1. GaInO₃(0001) surface [R-3], d_slab = 18.8 Å: GGA-PBEsol electron affinity 4.51 eV
2. wurtzite-derived zinc silicon nitride(100) surface, d_slab = 7.9 Å: r²SCAN electron affinity 3.25 eV
3. ordered Sb₂S₁.₅Se₁.₅ [P2/m], sheet, 3 ML: HSE06@PBE electron affinity 4.84 eV
4. Bi₅SbTe₉, sheet: PBEsol+D3 electron affinity 4.56 eV
5. orthorhombic germanium selenide, sheet, 3 ML: rVV10 electron affinity 3.81 eV [measured: GeSe (Pnma): electron affinity 4.27 eV (ionisation energy less the band gap)]
6. β-gallium oxide(100) surface, d_slab = 6.0 Å: PW91 electron affinity 4.84 eV [measured: electron affinity 4 eV (single crystal, (100) face, photoemission spectroscopy)]
7. rutile tin dioxide(001) surface [P4₂/mnm], d_slab = 9.7 Å: HSE electron affinity 5.78 eV [measured: SnO2 (P42/mnm): electron affinity 4.45 eV]
8. LaCoSi(100) surface [P4/nmm], d_slab = 4.0 Å: DFT-LDA electron affinity 3.21 eV
9. ThSiO₄ (thorium silicate), (110) film, thickness ≈ 13 Å: GGA-PBEsol electron affinity 2.78 eV
10. Hf2SSe3 [C2/m], sheet, 3 layers: PBE+D3(BJ) electron affinity 5.11 eV
11. Zn5S2Se2Te [I-4m2], (100) surface, 8.1 Å film: PBE+D3(BJ) electron affinity 3.79 eV
12. GeSi₂N₄(010) surface [P2₁/m], d_slab = 7.4 Å: DFT-LDA electron affinity 5.16 eV